DFT results

Hf4IrRh3As4 (space group P-43m) by PET-OMAD-S+D3(BJ) (machine-learned potential) → longitudinal wave velocity of the polycrystalline aggregate 4.758 km/s, speed of sound (shear waves, polycrystal) 2.277 km/s, θD^el 292.1 K
LiTiPtGa (space group F-43m) by MACE-MPA-0 (machine-learned potential) → longitudinal wave velocity of the polycrystalline aggregate 5.091 km/s, speed of sound (shear waves, polycrystal) 2.689 km/s, θD^el 367.4 K
zincblende CdSe by CHGNet 0.3.0 (machine-learned potential) → longitudinal wave velocity of the polycrystalline aggregate 3.584 km/s, speed of sound (shear waves, polycrystal) 1.601 km/s, θD^el 173.3 K [lab value: CdSe (P63mc): longitudinal speed of sound 3.68 km/s (polycrystal, 295 K, ultrasonic pulse-echo), transverse speed of sound 1.54 km/s (300 K), Debye temperature 180 K]
Ni7Mg (space group Fm-3m) by MACE-MPA-0 (machine-learned potential) → longitudinal wave velocity of the polycrystalline aggregate 5.697 km/s, speed of sound (shear waves, polycrystal) 3.013 km/s, θD^el 445.3 K